{"formula": "Ti3CuAl2", "sg": "P2/m", "case": "(001) surface, 13.6 Å film", "xc": "LDA", "calculated band gap [eV]": 0.00}
{"formula": "In4AlP4Sb", "sg": "I-4", "case": "(100) surface, 18.7 Å film", "xc": "PBE0@PBE", "calculated band gap [eV]": 2.23}
{"formula": "SrInAl2Sb", "sg": "P3m1", "xc": "LAK", "calculated band gap [eV]": 0.00}
{"formula": "BaMoAs2O8", "sg": "C2/m", "xc": "PW91", "calculated band gap [eV]": 0.00}
{"formula": "Ge2N2O", "sg": "Cc, no. 9", "xc": "HSE06@PBE", "calculated band gap [eV]": 4.13}
{"formula": "GaAl3O6", "sg": "Pm, no. 6", "lab value": "GaAl3O6 (alloy, R-3c): band gap 7.88 eV (film, XPS energy-loss onset)", "xc": "PBE", "calculated band gap [eV]": 3.38}
{"formula": "pyrite CuS2", "case": "(001) slab, 8.6 Å slab", "lab value": "bulk CuS2 (pyrite, Pa-3): band gap 0 eV (a metal, no gap)", "xc": "LDA", "calculated band gap [eV]": 0.00}
{"formula": "Cd3SSeTe", "sg": "Imm2, no. 44", "xc": "HSE06@PBE", "calculated band gap [eV]": 1.18}
{"formula": "monoclinic HfO2", "lab value": "band gap 6.0 eV (monoclinic, approximate)", "xc": "revPBE", "calculated band gap [eV]": 4.06}
{"formula": "InAl4As4Sb", "sg": "Imm2, no. 44", "xc": "PBE", "calculated band gap [eV]": 1.11}
{"formula": "zinc-blende AlP", "sg": "F-43m, no. 216", "case": "(110) slab, 9.7 Å slab", "lab value": "bulk AlP (F-43m): band gap 2.45 eV (300 K, indirect)", "xc": "HSE06@PBE", "calculated band gap [eV]": 1.74}
{"formula": "WC-type TaN", "case": "(11-20) slab, 13.2 Å slab", "lab value": "bulk TaN (ε, hexagonal B35): band gap 0 eV (a metal, no gap)", "xc": "r²SCAN+rVV10", "calculated band gap [eV]": 0.00}